{"formula": "MgSnO2", "sg": "Ama2", "case": "(010) slab, 9.3 Å film", "xc": "HISS", "E_vac − E_CBM [eV]": 2.14}
{"formula": "Rb2NiH4", "sg": "I4/mmm", "xc": "HSE06 hybrid DFT", "heat of formation [eV per atom]": -0.27}
{"formula": "InGa7Te3Se5", "sg": "P3m1", "case": "Al substituting for Ga (site 3 of 7), 1 in 21", "xc": "PET-OMat-S (machine-learned potential)", "remark": "doubtful: it includes the strain energy of another functional's geometry", "substitutional energy [eV]": -0.08}
{"formula": "NbIrNi4", "sg": "F-43m", "case": "neutral Nb vacancy, 24-atom cell", "xc": "HISS", "mean density of states in a window of roughly ±0.4 eV centred on EF [states/eV per atom]": 0.469, "DOS spin polarization near EF [%]": -16.98, "net spin magnetization integrated over the cell [μ_B]": 12.14, "largest local spin magnetic moment μ_spin [μ_B]": 0.819}
{"formula": "Hf5ZrN4O6", "sg": "Cm", "case": "neutral Hf monovacancy (site 4 of 5), 32-atom cell", "xc": "r2SCAN meta-GGA", "average outward displacement of the defect's nearest neighbors [Å]": 0.140, "largest host-atom relaxation distance [Å]": 0.363}
{"formula": "HfTi4C2N3", "sg": "R3m", "xc": "rMS-RPBEl", "mean density of states in a window of roughly ±0.4 eV centred on EF [states/eV per atom]": 0.323}
{"formula": "Zr3AlN", "sg": "Cmcm", "xc": "DFT (PBEsol)", "mean density of states in a window of roughly ±0.4 eV centred on EF [states/eV per atom]": 0.614}
{"formula": "Sr2CaI6", "case": "neutral Sr monovacancy in a sheet, 45-atom cell", "xc": "DFT-LDA", "net spin magnetization integrated over the cell [μ_B]": 2, "largest local spin magnetic moment μ_spin [μ_B]": 0.460}
{"formula": "Ru2Si", "sg": "Pnma", "xc": "optB88-vdW", "mean density of states in a window of roughly ±0.4 eV centred on EF [states/eV per atom]": 0.801}
{"formula": "Sc3Pt3CuGe2", "sg": "P-62m", "case": "(10-10) surface, 22.7 Å film", "xc": "HISS", "remark": "doubtful: it includes the strain energy of another functional's geometry", "surface energy [J/m2]": 1.96}
{"formula": "EuFCl", "sg": "P4/nmm", "case": "Br on the Cl site, 1 in 8", "xc": "HSE06 hybrid DFT", "calculated maximum gap around the Fermi energy [eV]": 2.891, "calculated energy gap between occupied and unoccupied states [eV]": 2.891, "net spin magnetization integrated over the cell [μ_B]": 56, "largest local spin magnetic moment μ_spin [μ_B]": 6.865}
{"formula": "V3Mo2Rh", "sg": "P4/mmm", "case": "(110) surface, 4.3 Å film", "xc": "r2SCAN meta-GGA", "surface energy [J/m2]": 2.68}
{"formula": "La4PdPt3Ge4N4", "sg": "I-42m", "xc": "PET-OMat-S (machine-learned potential)", "isotropic shear modulus μ (Hill approximation) [GPa]": 42.73, "Hill-averaged Young's modulus [GPa]": 114.9, "ω_max(Γ) of the simulation cell [cm^-1]": 607.8, "alloy formation enthalpy from the P4/nmm parent compounds LaPdGeN and LaPtGeN [meV/atom]": -3.354, "ν (Hill average)": 0.345, "longitudinal wave velocity of the polycrystalline aggregate [km/s]": 4.408}
{"formula": "paramontroseite vanadium dioxide", "case": "(100) slab, 4.6 Å film", "xc": "SevenNet-0 (machine-learned potential)", "surface energy [J/m2]": 0.53}
{"formula": "TaPt12Al3", "sg": "P4/mmm", "case": "neutral Al monovacancy (site 2 of 2), 32-atom cell, from the pure elements", "xc": "PET-OMAD-S (machine-learned potential)", "energy of formation [eV]": 3.41}
{"formula": "Ti4CoPd", "sg": "P4/mmm", "case": "neutral Ti monovacancy (14-fold site), 24-atom cell, from the pure elements", "xc": "r²SCAN+rVV10", "energy of formation [eV]": 2.58}
{"formula": "Sc2HfRu3", "sg": "P4/mmm", "case": "neutral Sc antisite on the Hf site, 24-atom cell", "xc": "r2SCAN meta-GGA", "average outward displacement of the defect's nearest neighbors [Å]": 0.013, "largest host-atom relaxation distance [Å]": 0.017}
{"formula": "Na2MnSnBr6", "sg": "R3", "case": "neutral Na antisite on the Sn site, 40-atom cell, from the pure elements", "xc": "r²SCAN+rVV10", "energy of formation [eV]": -1.48}
{"formula": "FeIn2S4 (iron indium sulfide)", "sg": "I-42m", "case": "(101) slab, 14.8 Å film", "xc": "TASK", "magnetization M [μB/atom]": 0.57}
{"formula": "WMn2Si", "sg": "P4/mmm", "xc": "r2SCAN meta-GGA", "cell length a [Å]": 4.029, "c-axis lattice parameter [Å]": 2.941}
{"formula": "RhAl3S6", "sg": "R-3", "case": "(11-20) slab, 6.0 Å film", "xc": "r²SCAN+D3(BJ)-ATM", "IP [eV]": 6.14}
{"formula": "orthorhombic silver aluminate", "case": "Fe on the Al site, 1 in 8", "xc": "DD-r²SCANH", "calculated maximum gap around the Fermi energy [eV]": 3.437, "calculated energy gap between occupied and unoccupied states [eV]": 3.437, "net spin magnetization integrated over the cell [μ_B]": 5, "largest local spin magnetic moment μ_spin [μ_B]": 4.066, "experiment": "undoped AgAlO2 (Pna21): band gap 2.8 eV (powder)"}
{"formula": "Ca6Pd5", "sg": "C2/m", "case": "Cu on the Pd site (site 1 of 3), 1 in 15", "xc": "SOGGA", "mean density of states in a window of roughly ±0.4 eV centred on EF [states/eV per atom]": 0.401}
{"formula": "ZnAl2SnO6", "sg": "R3", "case": "neutral Al monovacancy (site 1 of 2), 40-atom cell, from the pure elements", "xc": "mBEEF", "remark": "doubtful: it includes the strain energy of another functional's geometry", "energy of formation [eV]": 11.79}
{"formula": "YFe2O4", "sg": "P2/m", "xc": "r2SCAN meta-GGA", "cell length a [Å]": 5.968, "cell parameter along the b axis [Å]": 3.506, "c-axis lattice parameter [Å]": 8.537}
{"formula": "PbCdSn2S4", "sg": "Pm", "xc": "r²SCAN+rVV10", "cell length a [Å]": 4.207, "cell parameter along the b axis [Å]": 4.036, "c-axis lattice parameter [Å]": 11.37, "volumetric mass density [g cm⁻³]": 5.937, "mean nearest-neighbour (NN) spacing [Å]": 2.623, "conventional unit cell angle β [degrees]": 96.89}
{"formula": "YbOs2", "sg": "P63/mmc", "case": "Sr substituting for Yb, 1 in 12", "xc": "rMS-RPBEl", "mean density of states in a window of roughly ±0.4 eV centred on EF [states/eV per atom]": 0.962}
{"formula": "La2Rh4AlGe3", "sg": "P-4m2", "case": "neutral Rh monovacancy (site 3 of 3), 30-atom cell", "xc": "r²SCAN+D3(BJ)-ATM+SOC", "mean density of states in a window of roughly ±0.4 eV centred on EF [states/eV per atom]": 0.571}
{"formula": "Sc2NiAl8", "sg": "P4/mmm", "case": "Lu substituting for Sc, 1 in 8", "xc": "DFT (PBEsol)", "substitutional energy [eV]": 0.19}
{"formula": "Ti3Te", "sg": "Pm-3m", "case": "(111) slab, 7.1 Å film", "xc": "r2SCAN meta-GGA", "mean density of states in a window of roughly ±0.2 eV centred on EF [states/eV per atom]": 1.453}
{"formula": "BaSr2CaSb2O", "sg": "I4mm", "case": "(100) surface, 9.9 Å film", "xc": "DFT-LDA", "calculated direct band gap [eV]": 0.864}
{"formula": "BaTiO3 (barium titanate)", "sg": "Pm", "case": "neutral O monovacancy (next to 1 Ti), 30-atom cell", "xc": "WC", "remark": "doubtful: the moment doesn't fit the electron count, so bands are partly filled on this k-mesh", "net spin magnetization integrated over the cell [μ_B]": 1.222, "largest local spin magnetic moment μ_spin [μ_B]": 0.207}